First-principles data

We ran LC-ωPBE on AgIO3 [Pca21, #29] (geometry optimized at the r²SCAN+rVV10 level) and found that its calculated least direct gap is 9.32 eV. As measured, AgIO3 (Pca21) has a band gap of 3.4 eV (approximate value). We ran PBE0 on rutile (TiO2) and found that its calculated band gap is 4.2 eV. Experimentally, it has a band gap of 3.0 eV (rutile, direct). When the europium bismuth tungsten oxide EuBiW2O9 [Pnma, #62] is calculated with PBE+D3, the energy of formation is -2.2 eV/atom. When YGa2 [P6/mmm] is calculated with r2SCAN meta-GGA, the cohesive energy is 4.04 eV per atom. When the potassium copper niobium sulfide K2CuNbS4 [Fddd, #70] (geometry optimized at the r²SCAN+rVV10 level) is calculated with mBJ, the calculated band gap is 2.2 eV. When the lithium calcium osmium oxide LiCa3OsO6 [R-3c, #167] is calculated with B3LYP, the lattice constant a is 9.373 Å and the lattice constant c is 10.816 Å. In the lab, it shows a = 9.274, c = 10.78 Å (290 K, diffraction). When spinel CdSc2S4 is calculated with r²SCAN+rVV10, the energy of formation is -1.8 eV/atom. We ran BEEF-vdW on hexagonal P4O10 [R3c] and found that its lattice constant a is 10.381 Å and its lattice constant c is 13.843 Å. Experimentally, it has a = 10.229, c = 13.526 Å (diffraction). When USi2 [I41/amd] is calculated with PBE+D3, the energy of formation is -0.4 eV/atom. In the lab, it shows a formation enthalpy of -131 kJ/mol (direct-reaction calorimetry). We ran PBE+D3 on Mn5Si3-type Y5Si3 and found that its volume is 24 Å³/atom. When Cs2CdGe3Se8 [P212121, #19] is calculated with HSEsol, the energy of formation is -0.7 eV/atom. When Mg7Si4O14(OH)2 [C2, #5] is calculated with r2SCAN meta-GGA, the volume is 9 Å³/atom. As measured, Mg7Si4O14(OH)2 (Pmma) has a volume of 9.28 Å³/atom (diffraction). When the lithium nitride Li3N [P6/mmm, #191] is calculated with r²SCAN+rVV10, the cohesive energy is 2.88 eV per atom. When MoSi2-type Hf2Cu [I4/mmm] is calculated with B3LYP, the energy of formation is -0.2 eV/atom. We ran HSE06 hybrid DFT on matlockite-type BiOCl (remark: without LO-TO splitting) and found that its top optical phonon is 508 cm-1. We ran DFT (PBEsol) on diamond-cubic Ge [Fd-3m, #227] and found that its elastic constant C33 is 115 GPa, its elastic constant C44 is 59.9 GPa and its elastic constant C66 is 59.9 GPa. Experimentally, Ge (Fd-3m) has a C44 of 67.1 GPa (diamond structure). When karrooite (MgTi2O5) [Cmcm] is calculated with HSE06+D3, the calculated least direct gap is 4.63 eV. In the lab, it shows a band gap of 3.6 eV (298 K). When the indium selenide In4Se3 [Pnnm, #58] is calculated with vdW-DF2, the energy of formation is -0.5 eV/atom. We ran B3LYP on KV2O4(IO3)3 [Ima2, #46] and found that its energy of formation is -1.2 eV/atom. We ran DFT (PBEsol) on La10OSe14 [I41/acd, #142] and found that its energy of formation is -2.2 eV/atom. When Be [P63/mmc, #194] is calculated with HSEsol (remark: the same as without the splitting, since it has no polar mode), the highest phonon at Γ with LO-TO splitting is 717 cm⁻¹. We ran PBE0 on zinc-blende HgTe and found that its isotropic shear modulus is 15.7 GPa, its isotropic Young's modulus is 41.9 GPa, its isotropic Poisson's ratio is 0.331, its elastic constant C11 is 53.6 GPa, its elastic constant C12 is 35.2 GPa and its elastic constant C13 is 35.2 GPa. Experiment gives it a shear modulus of 14.7 GPa, a Young's modulus of 39.4 GPa (290 K, Hill average from single-crystal stiffnesses), a Poisson's ratio of 0.344 (isotropic average of measured elastic constants), a C11 of 54.8 GPa (zincblende, 290 K) and a C12 of 41.5 GPa. When NaCl-type SrSe is calculated with SCAN, the lattice constant a is 6.242 Å. Experiment gives it a = 6.23 Å (cF8). We ran HSE06 hybrid DFT on GdAlO3 perovskite [Pnma, #62] and found that its static permittivity is 19. Experiment gives GdAlO3 (Pnma) a static permittivity of 14.7 (orthorhombic perovskite, ceramic, 298 K, microwave (X-band), sintered up to 97% dense, post-resonator method).